## SrPd2As2 (I4/mmm)
DFT (r2SCAN) results
shear modulus: 30 GPa
modulus of elasticity: 82 GPa

## Zr2HfSe6 (P-3m1)
the study of doping limits (r2SCAN+rVV10, against HSE06's band edges) results
E_CBM − E_pin for n-type doping: -1.78 eV

## (110)-oriented TaSbO5 surface (Cc)
DFT (r2SCAN) results
surface formation energy: 1.3 J/m2

## Mn15SrTeS15 (Cm)
hybrid DFT (HSE06) results
volume per atom: 19 Å3/atom

## (100)-oriented PtMg16Ca7F48 surface (Cm)
DFT (r2SCAN) results
remark: may be polar
surface formation energy: 0.7 J/m2

## spinel CdY2Se4
r2SCAN+rVV10 results
total magnetic moment per atom: 0.0 Bohr magnetons per atom

## AlY3O6 (R-3)
hybrid DFT (HSE06) results
calculated smallest direct band-gap energy Eg,dir: 6.37 eV
bandgap calculated with spin–orbit coupling (SOC): 6.37 eV

## Be3MgS4 (Pmn21)
hybrid DFT (HSE06) results
calculated band-gap energy: 5.0 eV

## (01-12)-oriented WSnNaCs4O3F9 surface (R3m)
DFT (r2SCAN) results
surface formation energy: 0.2 J/m2

## Ni2Pt3Au2 (I4/mmm), (001) surface
DFT (r2SCAN) results
work function φ: 5.3 eV

## Pd7Al (Fm-3m)
DFT (r2SCAN) results
total magnetic moment per atom: 0.0 Bohr magnetons per atom

## Rb2TeO3 (rubidium tellurite) (P21/c)
r2SCAN+rVV10 results
volume per atom: 21 Å3/atom
measured: Rb2TeO3 (C2/m): volume = 22.73 Å³/atom (diffraction)

## (001)-oriented Zn2Pd2NiSr5 surface (Pnma), no spin
DFT (r2SCAN) results
work function φ: 2.6 eV

## Zr6Mg2P9 (P-31m)
a learned potential, on a structure that the potential relaxed and DFT didn't results
mean atomic volume of the structure optimised with a machine-learned potential and not with DFT: 19.37 Å3/atom
MLIP formation energy (MLIP-relaxed structure, no DFT relaxation): -1.113 eV per atom
MLIP energy above competing phases (MLIP-relaxed structure, no DFT relaxation): 148 meV per atom

## RuHfTe (F-43m)
r2SCAN+rVV10 results
total magnetic moment per atom: 0.0 Bohr magnetons per atom

## (100)-oriented Ru2ThP2 surface (Pnma)
DFT (r2SCAN) results
work function φ: 4.7 eV

## V5S6 (P-31c)
DFT (r2SCAN) results
remark: the magnetic order is undecided
total magnetic moment per atom: 0.2 Bohr magnetons per atom

## WBa2O5 (Pnma)
hybrid DFT (HSE06) results
calculated band-gap energy: 4.3 eV
measured: band gap = 3.9 eV (powder, UV-vis diffuse reflectance)

## SnZn2GeN4 (Pmn21), C on the N site (C(N))
the study of a defect (r2SCAN, against HSE06's band edges) results
defect formation energy E_f (EF at midgap, most favorable chemical potentials): 3.00 eV

## GaZr2NS2 (P-3m1)
DFT (r2SCAN) results
K0: 82 GPa

## IrNi16LiO18 (Cm)
r2SCAN+U results
total magnetic moment per atom: 0.0 Bohr magnetons per atom

## Pd6Ge2Te (P-62c)
hybrid DFT (HSE06) results
calculated band-gap energy: 0.0 eV

## InPaO4 (C2/c)
DFT (r2SCAN) results
volume per atom: 13 Å3/atom

## NbSrF6 (R-3m)
r2SCAN (on a learned potential's structures, which DFT didn't relax again where its forces were small, with any size correction from that potential's own relaxations) results
3D F vacancy migration barrier: 0.28 eV